Simulation summary

N3I (Cmc21) (at 4 GPa) was studied in SOGGA11-X, where its computed band gap equals 4.3 eV. NbAsP (P2/c) was studied in DFT-HSE06, where its computed band gap equals 0.0 eV. K₂P₂Rb₂Zn (R-3m, rhombohedral) (+3.6% strain applied along the [1-100] axis) was studied in DFT-PBEsol, where its computed band gap equals 0.8 eV. Within HSE06+D3(BJ), tetragonal OSn (shear strain of +2.4% between the [001] and [110] directions) is found to have a computed band gap of 0.3 eV. In experiments on unstrained OSn (P4/nmm), the band gap is 0.7 eV. Within PBE0, BeZnHg3Te5 (Pm) (-1% biaxial strain in the (001) plane) is found to have a computed band gap of 1.4 eV. As₂BaZr (P6₃/mmc, hexagonal) (-1% biaxial strain parallel to (10-10)) was studied in DFT-HSE06, where its computed band gap equals 0.0 eV. Mo4IrRhCu2 (P4/mmm) (-3% biaxial strain in the (001) plane) was studied in GAM, where its computed band gap equals 0.0 eV. Al₄RhScSn (P4/mmm, tetragonal) ((100) in-plane biaxial strain of +1%, no out-of-plane cell relaxation) was studied in HISS, where its computed band gap equals 0.0 eV. Within TM, ClCoO₆Rb (P312, trigonal) is found to have a computed band gap of 0.0 eV. HfZr3Se12 (Cm) was studied in HSE06+D3, where its computed band gap equals 1.2 eV. Within DFT-PBEsol, AsGeLa₄Se₂ (Imma, orthorhombic) (Imma atomic arrangement with 46% mixed pairs) is found to have a computed band gap of 0.0 eV. Within DFT-PBEsol, SnPt3Te8 (P2/m) (-4.5% biaxial strain in the (010) plane, other dimensions held) (remark: doubtful: it relaxed to a cell whose proportions differ from the given one's by over 8%) is found to have a computed band gap of 0.0 eV. C₆H₁₄N₄O₄Te₂ (P-1, triclinic) was studied in DD-RSH-CAM, where its computed band gap equals 4.2 eV. Within GW (G0W0@r²SCAN), CdHgMg₃SeTe₄ (Cm, monoclinic) is found to have a computed band gap of 2.3 eV. C₆CrNb₂Ta₃ (P3m1, trigonal) (-4.5% strain applied along the [1-100] axis) was studied in optB86b-vdW, where its computed band gap equals 0.0 eV. Within B3PW91, thiourea (CH₄N₂S) (Pnma, orthorhombic) (+2.4% strain applied along the [001] axis) is found to have a computed band gap of 5.0 eV. CoMo₄NiRu₆ (Cm, monoclinic) was studied in DFT-HSE06, where its computed band gap equals 0.0 eV. FLuO₃Se (P-1, triclinic) was studied in PBE0, where its computed band gap equals 6.4 eV. C₅Si₆Sn (P3m1, trigonal) (external pressure of 1.5 GPa) was studied in LDA (VWN), where its computed band gap equals 0.0 eV. Within rev-vdW-DF2, HfTi2S6 (C2/m) (remark: doubtful: the gap is so narrow that the bands may be crossed or inverted) is found to have a computed band gap of 0.1 eV. Within DFT-PBEsol, MnCu3Te4 (P-42m) (on the lattice of MnFe3Te4) is found to have a computed band gap of 0.0 eV. AuCo₉Sn₂ (P-3m1, trigonal) was studied in PBEsol+DMFT, where its computed band gap equals 0.0 eV. Within PBEsol+D3(BJ)+SOC, Kr (Fm-3m, cubic) (+2% biaxial strain parallel to (111)) is found to have a computed band gap of 7.0 eV. In the lab, unstrained Kr (solid, Fm-3m) shows a band gap of 11.61 eV. Within r²SCAN0, S (P3₂21, trigonal) (external pressure of 1 GPa) is found to have a computed band gap of 4.0 eV. In experiments on S (Fddd) at ambient pressure, the band gap is 2.5 eV. In3AlP2Sb2 (Fmm2) was studied in AM05 (remark: doubtful: the gap is so narrow that the bands may be crossed or inverted), where its computed band gap equals 0.1 eV. AuI₄Tl (C2/m, monoclinic) was studied in WC, where its computed band gap equals 0.4 eV. Within DFT-r2SCAN, AlF₆K₃ (R-3, rhombohedral) is found to have a computed band gap of 7.6 eV. Within HISS+SOC, HfS₄Sn (P-3m1, trigonal) (in the HfTiS₄ lattice) is found to have a computed band gap of 1.9 eV. β-quartz O₂Si (uniaxial [0001] strain of +2.4%, laterally clamped) was studied in M05-2X, where its computed band gap equals 10.6 eV. When unstrained O2Si (amorphous, fused silica) is measured, the band gap is 8.9 eV. C₁₆H₁₁ClO (P1, triclinic) (+0.5% biaxial strain parallel to (001)) was studied in HSE06+D3(BJ), where its computed band gap equals 3.1 eV. CsKLiSb (P21/m) (on the lattice of CsRbLiSb) was studied in DD-r²SCANH, where its computed band gap equals 2.0 eV. Within rVV10, C20H12N4NiS8 (P-1) (at 1 GPa) is found to have a computed band gap of 0.0 eV.